Computed values

We ran DFT-LDA on NbIrSi (F-43m) and found that its hole mass (harmonic mean over directions) is 0.361 m_e, its shear modulus (Hill average) is 90.59 GPa, its Young's modulus (Hill average) is 239.8 GPa, its elastic constant C11 is 317.6 GPa and its elastic constant C12 is 181.1 GPa.
We ran r2SCAN+D3(BJ) on C12H14N4O6Zn (P-1, triclinic) (under 1 GPa pressure) (remark: doubtful) and found that its hole mass (harmonic mean over directions) is 2.540 m_e.
When ordered Mg0.8Zn0.2Se0.2Te0.8 (Cm, monoclinic) ((001) in-plane biaxial strain of +1.5%) is calculated with DFT (PBEsol) (remark: doubtful), the hole mass (harmonic mean over directions) is 0.378 m_e.
We ran HISS on C4H5BrClN3 (P-1, triclinic) (under 1.5 GPa pressure) (remark: doubtful) and found that its hole mass (harmonic mean over directions) is 1.300 m_e.
We ran r2SCAN+D3(BJ) on C18H12F4 (P-1, triclinic) (remark: doubtful) and found that its hole mass (harmonic mean over directions) is 0.585 m_e.
We ran r2SCAN meta-GGA on ordered Ba0.25Sr0.75ZrO3 (P-42m, tetragonal) (remark: doubtful) and found that its hole mass (harmonic mean over directions) is 2.967 m_e.
When tungsten(IV) selenide (P-6m2, hexagonal) (under 1 GPa pressure) is calculated with rev-vdW-DF2, the hole mass (harmonic mean over directions) is 0.951 m_e. Experimentally, WSe2 (1H monolayer, P63/mmc) has a hole mass of 0.4 m_e (monolayer, doped, scanning SET compressibility).
We ran TASK on mercuric tungstate (Cmcm, orthorhombic) (remark: doubtful) and found that its hole mass (harmonic mean over directions) is 1.644 m_e.
When silicon monotelluride (Cmc2_1, orthorhombic) (+0.75% uniaxial strain parallel to [001]) is calculated with TASK, the hole mass (harmonic mean over directions) is 0.678 m_e.
We ran HSE06 hybrid DFT on PbCoF4 (C2/m, monoclinic) and found that its hole mass (harmonic mean over directions) is 2.563 m_e and its largest spin moment on one atom is 2.782 μB.
We ran r2SCAN meta-GGA on Ga5AlB2N8 (P3m1) and found that its hole mass (harmonic mean over directions) is 0.660 m_e.
When ordered Ba0.5Sr0.5TiO3 (Fm-3m, cubic) is calculated with r2SCAN meta-GGA (remark: doubtful), the hole mass (harmonic mean over directions) is 1.175 m_e.
When Mg2HgS2Te (Cmc2_1, orthorhombic) is calculated with DFT (PBEsol), the hole mass (harmonic mean over directions) is 0.410 m_e.
When dibismuth triselenide (Pccn, orthorhombic) is calculated with DFT (PBEsol), the hole mass (harmonic mean over directions) is 0.350 m_e. Measurements on Bi2Se3 (R-3m) find a hole mass of 0.125 m_e.
When silver zinc phosphate (I-4, tetragonal) is calculated with DFT (PBEsol) (remark: doubtful), the hole mass (harmonic mean over directions) is 1.859 m_e.
When wurtzite-stannite Cu2ZnGeS4 (Pmn21) is calculated with DFT (PBEsol), the hole mass (harmonic mean over directions) is 0.350 m_e.
We ran r2SCAN meta-GGA on Pb3CdSnTe5 (R3m, rhombohedral) ((0001) in-plane biaxial strain of +1.6%) and found that its hole mass (harmonic mean over directions) is 0.201 m_e, its energy relative to the unstrained cell is 3.306 meV/atom and its mean in-plane stress, positive in tension is 1.014 GPa.
When C6H2Cl2O4 (P2_1/c, monoclinic) is calculated with rVV10, the hole mass (harmonic mean over directions) is 2.763 m_e.
When C2F6Hg2O6S2 (P-1, triclinic) (under 1.5 GPa pressure) is calculated with rVV10 (remark: doubtful), the hole mass (harmonic mean over directions) is 4.703 m_e.
We ran HLE17 on BiTlF6 (Fm-3m, cubic) (-2.4% uniaxial strain parallel to [001]) and found that its hole mass (harmonic mean over directions) is 0.869 m_e.
When cristobalite-type germanium(IV) oxide (P4_12_12, tetragonal) (uniaxial [110] strain of -2.4%, laterally clamped) is calculated with PBEsol+D3(BJ), the hole mass (harmonic mean over directions) is 2.378 m_e, the energy relative to the unstrained cell is 1.133 meV/atom and the uniaxial stress, positive in tension is -0.676 GPa.
When ordered In0.5Ga2.5BN4 (R3m, rhombohedral) is calculated with r2SCAN meta-GGA, the hole mass (harmonic mean over directions) is 0.680 m_e.
When ordered Mg0.8Zn0.2S (R3m, rhombohedral) (uniaxial [11-20] strain of +1.5%, laterally clamped) is calculated with DFT-LDA, the hole mass (harmonic mean over directions) is 0.653 m_e.
We ran r2SCAN meta-GGA on ordered SrTe0.8Se0.2 (C2/m, monoclinic) and found that its hole mass (harmonic mean over directions) is 0.401 m_e.